triclinic (H₃O)Mn(HSO₄)(O₂)(SO₄)·4H₂O (No. 2)
functional: r2SCAN+U+rVV10
theoretical smallest direct gap: 1.40 eV

triclinic WVMn₂O₆ (No. 1)
functional: r2SCAN+U
theoretical smallest direct gap: 1.01 eV

GeSeS (I212121)
functional: HSE06
theoretical smallest direct gap: 2.91 eV

orthorhombic Ga₂PtCaO₅ (No. 62)
functional: r2SCAN
theoretical smallest direct gap: 1.87 eV

Bi2PoTeS (P21/m)
functional: r2SCAN+D4
theoretical smallest direct gap: 0.47 eV

orthorhombic PbSr₂Te₃ (No. 71)
functional: r2SCAN+rVV10
theoretical smallest direct gap: 1.98 eV

rhombohedral MgLiCsH₄ (No. 160)
functional: r2SCAN
theoretical smallest direct gap: 3.68 eV

monoclinic MgBa₃Te₄ (No. 11)
functional: r2SCAN
theoretical smallest direct gap: 1.88 eV

orthorhombic MgAgLaSe₃ (No. 59)
functional: r2SCAN+rVV10
theoretical smallest direct gap: 0.26 eV

orthorhombic PtPdNa₄Te₄ (No. 26)
functional: HSE06
theoretical smallest direct gap: 1.56 eV

rhombohedral TiPbO₃ (No. 148)
functional: r2SCAN+U+rVV10
theoretical smallest direct gap: 2.90 eV

monoclinic Nb₂SiO₇ (No. 4), spin-restricted
functional: r2SCAN+rVV10
theoretical smallest direct gap: 3.32 eV

triclinic Li₃HTeO₅ (No. 2)
functional: HSE06
theoretical smallest direct gap: 4.74 eV
theoretical band gap in the presence of spin-orbit coupling: 4.67 eV

orthorhombic ThCa₂Te₄ (No. 65)
functional: r2SCAN
theoretical smallest direct gap: 1.85 eV

tetragonal AgK₅S₂ (No. 140)
functional: HSE06
theoretical smallest direct gap: 1.95 eV
theoretical band gap in the presence of spin-orbit coupling: 1.76 eV

orthorhombic Y₂SrBaS₅ (No. 62)
functional: r2SCAN
theoretical smallest direct gap: 1.96 eV

monoclinic GaCoSr₂O₅ (No. 9)
functional: r2SCAN+U
theoretical smallest direct gap: 1.38 eV

Li2PoS3 (C2/c)
functional: r2SCANh
theoretical smallest direct gap: 2.56 eV
ρ: 4.43 g/cc
energy relative to the most stable decomposition products: -48 meV atom⁻¹

monoclinic MnCuLaCaO₆ (No. 7)
functional: HSE06
theoretical smallest direct gap: 1.91 eV

trigonal VYI₅ (No. 147)
functional: r2SCAN+U+rVV10
theoretical smallest direct gap: 2.32 eV

orthorhombic BN (No. 26)
functional: HSE06
theoretical smallest direct gap: 3.82 eV
expt.: BN (hexagonal layered, P63/mmc): smallest direct gap = 6.36 eV (film, 300 K, photocurrent excitation spectroscopy)

monoclinic Au₃YO₆ (No. 15)
functional: r2SCAN
theoretical smallest direct gap: 1.63 eV

orthorhombic VO (No. 57)
functional: HSE06
theoretical smallest direct gap: 3.45 eV
ρ: 5.64 g/cc
energy relative to the most stable decomposition products: 14 meV atom⁻¹
expt.: VO (rock-salt, Fm-3m): density = 5.758 g/cm³ (287 K)

Cu4HgS3 (Amm2)
functional: HSEsol
theoretical smallest direct gap: 0.97 eV
ρ: 6.74 g/cc
energy relative to the most stable decomposition products: 38 meV atom⁻¹

orthorhombic SmK₃Sb₂ (No. 72)
functional: HSE06
remark: 4f levels left out
theoretical smallest direct gap: 1.68 eV
theoretical band gap in the presence of spin-orbit coupling: 1.61 eV

rhombohedral SnAg₃K₄F₁₄ (No. 166)
functional: HSE06
theoretical smallest direct gap: 2.26 eV

TlCuFe2Se4 (P31)
functional: HSEsol
theoretical smallest direct gap: 1.45 eV
theoretical band gap in the presence of spin-orbit coupling: 1.41 eV
ρ: 6.04 g/cc
energy relative to the most stable decomposition products: 61 meV atom⁻¹

hexagonal AsF₅ (No. 194)
functional: HSE06
theoretical smallest direct gap: 7.60 eV

alpha-Al₂O₃
functional: HSE06
theoretical smallest direct gap: 8.16 eV
expt.: band gap = 8.8 eV (α (sapphire))

orthorhombic BeK₄P₂ (No. 43)
functional: HSE06
theoretical smallest direct gap: 1.87 eV

orthorhombic RhAg₂SiSe₅ (No. 62)
functional: r2SCAN+rVV10
theoretical smallest direct gap: 0.87 eV

orthorhombic SnS₃ (No. 18)
functional: r2SCAN+rVV10
theoretical smallest direct gap: 0.71 eV